## ZnGe2O5 (space group Cmcm)
rigid-ion Morse (force field) results
remark: without LO-TO splitting
top optical phonon: 942 cm-1

## CuAu-ordered AgInSe2, ε_biax = +1.5% in the (110) plane
DFT-LDA results
remark: without LO-TO splitting
top optical phonon: 209 cm-1
experimental value: unstrained AgInSe2 (I-42d): highest zone-centre phonon 219 cm⁻¹ (single crystal, polarised far-infrared reflectivity at room temperature)

## Li2O (space group Fm-3m), +3.6% biaxial strain in the (110) plane
GGA-PBEsol results
remark: without LO-TO splitting
top optical phonon: 532 cm-1
experimental value: unstrained Li2O (antifluorite, Fm-3m): highest zone-centre phonon 520 cm⁻¹ (powder, Raman spectroscopy)

## ordered Sn0.5Si0.5O2 (space group Imm2)
MACE-MPA-0+D3(BJ) (machine-learned potential) results
remark: without LO-TO splitting
top optical phonon: 1034 cm-1

## PtCoSi4 (space group R-3m)
PET-OMat-S (machine-learned potential) results
remark: without LO-TO splitting
top optical phonon: 376 cm-1

## NaZn2Al2 (space group I4/mmm)
DFT-LDA results
remark: without LO-TO splitting
top optical phonon: 373 cm-1

## ferroelectric LiTaO3, under uniaxial strain of +1.5% in the [11-20] direction
GGA-PBEsol results
remark: without LO-TO splitting
top optical phonon: 906 cm-1

## Ga2AlAs3 (space group Imm2), -0.8% biaxial strain in the (001) plane
PBE+D3(BJ) results
remark: without LO-TO splitting
top optical phonon: 368 cm-1

## Ti2Cr2AlN3 (space group P6_3mc)
MACE-MPA-0 (machine-learned potential) results
remark: without LO-TO splitting
top optical phonon: 515 cm-1

## ordered Ge0.25Si0.75 (space group C2/m), P = 1 GPa
Tersoff (force field) results
remark: without LO-TO splitting
top optical phonon: 537 cm-1
experimental value: Ge0.25Si0.75 (diamond-type random alloy, Fd-3m): highest zone-centre phonon 502 cm⁻¹ (film, 300 K, Raman scattering)

## ordered ScIn0.5Ga0.5O3 (space group R3)
MACE-MPA-0 (machine-learned potential) results
remark: without LO-TO splitting
top optical phonon: 612 cm-1

## SiAl2 (space group P-3m1)
GGA-PBE results
remark: without LO-TO splitting
top optical phonon: 287 cm-1

## rock-salt ZnO
r²SCAN results
remark: without LO-TO splitting
top optical phonon: 229 cm-1
experimental value: ZnO (P63mc): highest zone-centre phonon 552 cm⁻¹ (the silent B1 mode, at 10 K, by inelastic neutron scattering, on a single crystal)

## Al2NP (space group P-4m2), +1.6% biaxial strain in the (110) plane
GGA-PBE results
remark: without LO-TO splitting
top optical phonon: 493 cm-1

## La3Al (space group Pm-3m)
PET-OMat-S (machine-learned potential) results
remark: without LO-TO splitting
top optical phonon: 141 cm-1

## L12 ScIr3 (space group Pm-3m), on the lattice of ScPt3
GGA-PBEsol results
remark: without LO-TO splitting
top optical phonon: 242 cm-1